Simulation summary

When a (112̄0) slab of Co₃Al₂Si [P3̄m1] is calculated with r²SCAN, the surface energy σ is 2.09 J/m2.

We ran r2SCAN+rVV10 on UH3CPO5 [P-1] and found that its cell volume per atom is 13.3 A^3/atom.

When tetragonal cadmium diphosphide is calculated with r²SCAN, the cell volume per atom is 23.3 A^3/atom. Experimentally, it has a volume of 23.04 Å³/atom (diffraction).

When Mg3Nb6O11 [P-3m1] (gap: G0W0, wavelength: 589, thickness: 500) is calculated with r2SCAN with spin-orbit coupling, by independent particles and with the shift to G0W0's gap, where absorption reaches 1 per μm (remark: by direct transitions alone, 0.48 eV above the indirect gap), the E(α = 1 μm⁻¹) with SOC is 1.65 eV.

When beta-LiAsSe₂ is calculated with HSE06, the calculated bandgap is 0.92 eV. In experiments on it, the optical gap is 1.06 eV (at an unstated temperature).

When the (100) surface of HoCr4Al8 [I4/mmm] is calculated with RPBE, the E_ads(H) from RPBE is -0.59 eV.

We ran r²SCAN on a (010) slab of Sr₂La₂O₅ [Cmce] (on: cation) (remark: with the H2O and NH3 split) and found that its adsorption energy difference (H₂O minus NH₃) at a metal or metalloid cation site is -0.82 eV.

We ran r2SCAN+rVV10 on the (01-13) surface of AgScSe2 [P3m1] (remark: perhaps lowered by a distortion) and found that its surface energy σ is 0.56 J/m2.

When the point defect P_S in realgar (arsenic monosulfide) is calculated with r2SCAN+rVV10, against HSE06's band edges, the depth ΔE of the deepest defect level from the closer of Ec and Ev is 0.80 eV, the donor ionization energy is 1.70 eV and the dopant acceptor ionization energy EA − EV is 0.80 eV.

When La₈MgGa₇O₂₄ [P1̄] is calculated with PBEsol, the magnetic moment per atom is 0.00 μ_B/atom.

We ran the study of doping limits (r2SCAN, against HSE06's band edges) on Be₂Sn₂AsP₃ [C2] and found that its n-type doping limit below the CBM is 0.11 eV and its p-type doping limit relative to the valence band maximum is -0.17 eV.

We ran r²SCAN on Ni₃Pt₄Al [I4/mmm] and found that its D_calc is 15.29 g/cm^3, its signed distance to the hull of all other phases (positive above) is 6 meV/atom, its E_coh per atom is 5.45 eV atom⁻¹ and its DOS(EF) is 0.79 per eV per atom.

When a (100) slab of La₃Ru₂Sn₃ [C2/m] is calculated with RPBE, the E_ads(N) from RPBE is -0.54 eV.

We ran r2SCAN+rVV10 on CaTl₂ [P6₃/mmc] and found that its D_calc is 8.81 g/cm^3, its signed distance to the hull of all other phases (positive above) is 1 meV/atom, its E_coh per atom is 2.69 eV atom⁻¹ and its DOS(EF) is 0.21 per eV per atom.

When a (110) slab of half-Heusler LiMgBi is calculated with RPBE, the E_ads(H) from RPBE is 0.54 eV.

We ran r²SCAN on Sc₃Pd₄ [R3̄] and found that its D_calc is 7.63 g/cm^3, its signed distance to the hull of all other phases (positive above) is -5 meV/atom, its E_coh per atom is 4.99 eV atom⁻¹ and its DOS(EF) is 0.48 per eV per atom.

When a (12̄1) slab of Ca₇GaIr₁₆O₄₈ [Cm] is calculated with r²SCAN, the surface energy σ is 0.91 J/m2.

When Pb₇CdTi₁₂O₃₂ [Cm] is calculated with HSE06+D3, the calculated Eg^SOC is 2.81 eV, the D_calc is 6.46 g/cm^3 and the signed distance to the hull of all other phases (positive above) is 44 meV/atom.

When CaLa₂WO₇ [P2₁/c] is calculated with HSE06, the calculated direct band gap is 4.53 eV.

When B27 titanium monosilicide is calculated with LDA, the D_calc is 4.46 g/cm^3, the signed distance to the hull of all other phases (positive above) is -38 meV/atom and the DOS(EF) is 0.26 per eV per atom. In the lab, it shows a density of 4.24 g/cm³ (orthorhombic).

When a (116) slab of TaMo₂ [I4/mmm] is calculated with r2SCAN+rVV10, the electron work function is 4.04 eV.

When CsErCdTe3 [Cmcm] is calculated with HSE06+D3 (remark: 4f moments left out), the magnetic moment per atom is 0.00 μ_B/atom.

When Ba₂Ni₃ [P3̄m1] is calculated with r2SCAN+rVV10, the particle elongation (Gibbs–Wulff construction) is 1, the flatness of the equilibrium crystal shape is 2.12, the surface area fraction of the dominant form on the equilibrium crystal shape is 45 %, the average surface energy of the equilibrium crystal shape is 0.59 J/m2, the formation energy at a particle size of 5 nm is 0.141 eV atom⁻¹ and the ECS sphericity is 0.86.

We ran r2SCAN+rVV10 on As₂TeSe₂ [P2₁/c] (elements: metals) and found that its lowest antisite pair formation energy is 1.06 eV.